Within DFT (r2SCAN), a (110)-oriented surface of MoRbSbO$_{6}$ in Ima2 (remark: perhaps lowered by a distortion) is found to have a surface energy of 1.04 J/m2. BiGa$_{7}$In$_{6}$P$_{14}$ in R3 was studied in r2SCANh, where its theoretical band gap equals 0.91 eV. Within DFT (r2SCAN), AlFe$_{3}$Sc$_{2}$ in R$\bar{3}$m is found to have a formation energy of -0.25 eV/atom. Mo$_{5}$TaN$_{9}$ in Cm was studied in DFT (r2SCAN), where its volume equals 11.1 Å³/atom. Within r2SCAN+rVV10, TlInS2-II in R-3m is found to have a magnetic moment of 0.00 μB/atom. Within r2SCAN+U, the (110) surface of β-MnO2 in P42/mnm (on: cation) (remark: with the H2O split) is found to have an adsorption energy of H2O on a metal or metalloid ion of -1.40 eV and an adsorption energy of H2O on a metal or metalloid ion less that of NH3 of 0.32 eV. MgCdPtO4 in Cc was studied in DFT (r2SCAN), where its density equals 7.70 g/cm³, its energy above competing phases equals 19 meV/atom and its cohesive energy equals 4.33 eV/atom. Within r2SCAN+rVV10, Zn$_{2}$Li$_{8}$As$_{2}$Se$_{3}$ in R$\bar{3}$m is found to have a shear modulus of 33 GPa and a Young's modulus of 79 GPa. YPaO4 in I41/amd (ion: Cu, by: interstitial, directions: 1) was studied in r2SCAN (on a learned potential's structures, which DFT didn't relax again where its forces were small, with any size correction from that potential's own relaxations), where its migration barrier for interstitial Cu along the easiest path equals 2.14 eV. AuBiO$_{2}$ in P$\bar{1}$ was studied in r2SCANh, where its theoretical least direct gap equals 1.57 eV and its density equals 9.53 g/cm³. Within DFT (r2SCAN), Y5Ir4Ge10 in P4/mbm is found to have a density of 8.86 g/cm³, an energy above competing phases of 4 meV/atom, a cohesive energy of 5.47 eV/atom and a states at Fermi level of 0.35 per eV per atom. Mn$_{5}$KGe$_{3}$ in Cmcm was studied in DFT (r2SCAN), where its volume equals 19.3 Å³/atom. Pd2SeI2 in I41/amd was studied in hybrid DFT (HSE06), where its formation energy equals -0.45 eV/atom. Within the study of adsorption in HSE06 (starting from r2SCAN's structures), a (311)-oriented surface of TaGe$_{2}$ in Fddd is found to have an adsorption energy of H by HSE06 of -0.20 eV, an adsorption energy of Cl by HSE06 of -1.60 eV and an adsorption energy of H less that of Cl by HSE06 of 1.40 eV. Mg$_{7}$CaO$_{8}$ in Fm$\bar{3}$m was studied in PBEsol ΔSCF, scaled to measurement, where its estimated energy of Ce³⁺'s lowest 4f-5d absorption equals 2.93 eV. TlGaO$_{4}$H$_{2}$ in Cm was studied in r2SCAN+rVV10, where its bulk modulus equals 96 GPa. Within DFT (r2SCAN), InZr$_{2}$C in R$\bar{3}$m is found to have a magnetic moment of 0.00 μB/atom. ordered Cd$_{0.5}$Zn$_{0.5}$Te in Pna2$_{1}$ was studied in r2SCAN+rVV10, where its formation energy equals -0.52 eV/atom. Au$_{2}$Pt$_{3}$Mg$_{3}$B in Pmc2$_{1}$ was studied in DFT (r2SCAN), where its formation energy equals -0.61 eV/atom. Within r2SCAN+D4, Nb3Te2Br4 in P-1 is found to have a density of 5.94 g/cm³ and an energy above competing phases of 24 meV/atom. Within DFT-PBEsol, RhRuAc$_{2}$Ge$_{2}$ in P$\bar{4}$m2 is found to have a shear modulus of 40 GPa and a Young's modulus of 99 GPa. A (001)-oriented surface of Zr$_{5}$O$_{6}$S$_{4}$ in I4/mmm was studied in DFT (r2SCAN), where its surface energy equals 0.47 J/m2. Within DFT (r2SCAN), CoGeAs$_{2}$ in Cmce is found to have a magnetic moment of 0.00 μB/atom. Ni$_{2}$Nb$_{3}$Si in Imma was studied in DFT (r2SCAN), where its magnetic moment equals 0.00 μB/atom.